Simulation summary

BeO (space group Pbam) was studied in HSE06, where its computed lowest direct bandgap equals 9.35 eV. Experiment gives BeO (wurtzite, P63mc) a band gap of 10.5 eV (approximate value). LiMnAuTe2 (space group P3m1) was studied in HSE06, where its computed lowest direct bandgap equals 1.20 eV. Within HSE06, Rb₂NaBN₂ (space group I4/mmm) is found to have a computed lowest direct bandgap of 1.50 eV. Within r2SCAN+D4, ZnMoTeO₆ (space group P2₁2₁2) is found to have a computed lowest direct bandgap of 3.37 eV. LiRaCl₃ (space group P4/mbm) was studied in HSE06, where its computed lowest direct bandgap equals 6.03 eV. Within r2SCAN+rVV10, CuMg2SbS4 (space group R3m) is found to have a computed lowest direct bandgap of 0.81 eV. Na₃CuSn₂S₆ (space group P6₃) was studied in r2SCAN, where its computed lowest direct bandgap equals 1.02 eV. Within HSE06, CsPb(CO₃)F (space group P-6m2) is found to have a computed lowest direct bandgap of 5.03 eV. Within HSE06, AgScF4 (space group P21/c) is found to have a computed lowest direct bandgap of 4.39 eV. K₃SbS₄ (space group Cmc2₁) was studied in HSE06, where its computed lowest direct bandgap equals 3.39 eV and its computed band gap including spin-orbit coupling equals 3.39 eV. alpha-GeSe was studied in HSE06, where its computed lowest direct bandgap equals 1.41 eV. In experiments on it, the smallest direct gap is 1.15 eV (single crystal, room-temperature absorption). Within HSE06, SrBr₂O₄ (space group Fddd) is found to have a computed lowest direct bandgap of 3.37 eV.